Simulation summary

Crystal & Space group & Case & Method & Remark & Calculated band gap [eV] & expt. \\
\hline
NbO & Pm-3m & -1% biaxial strain in the (001) plane & DFT-LDA & - & 0.00 & unstrained NbO (NaCl type, Pm-3m): band gap 0 eV (a metal, no gap) \\
PtIrGeSi & Pmn2$_1$ & +2% strain applied along the [010] axis & LDA (VWN) & - & 0.00 & - \\
hexagonal BN & - & (0001) biaxial strain, ε = -1.2% & DFT-LDA & - & 3.50 & unstrained BN (hexagonal, P63/mmc): band gap 6.4 eV (approximate) \\
Mg$_3$Sb$_2$ & P$\bar{3}$m1 & (0001) biaxial strain, ε = -0.75% & HSEsol & - & 0.67 & unstrained Mg3Sb2 (hexagonal, P-3m1): band gap 0.82 eV \\
Cs$_2$SnPbI$_6$ & P4/mmm & - & rSCAN & - & 0.81 & CsPb0.5Sn0.5I3 (alloy, Pnma): band gap 1.34 eV (film, optical absorption) \\
AuCuO & Cmme & under an applied pressure of 3 GPa & GW (G₀W₀@PBE) & doubtful: the gap is so narrow that the bands may be crossed or inverted & 0.06 & - \\
La$_2$ZnTiO$_6$ & R$\bar{3}$ & - & r2SCAN0 & - & 5.86 & La2ZnTiO6 (P21/c): band gap 3.9 eV (powder, diffuse reflectance) \\
SbFeO$_3$ & R3m & +4.5% [1$\bar{1}$00] uniaxial strain, lateral dimensions fixed & LAK & - & 0.15 & - \\
MgZn$_2$O$_3$ & I$\bar{4}$m2 & (100) biaxial strain, ε = +0.5% & SCAN & - & 1.86 & MgZn2O3 (alloy, P63mc): band gap 3.99 eV (film, optical transmission) \\
In$_2$Ga$_2$As$_3$Sb & Pm & (001) biaxial strain, ε = +1% & PBEsol+D3(BJ) & - & 0.00 & - \\
CuZr & Pm-3m & - & MS2 & - & 0.00 & - \\
Sc3In2N5 & R-3m & +1.6% biaxial strain in the (0001) plane & DFT (PBE) & - & 0.79 & - \\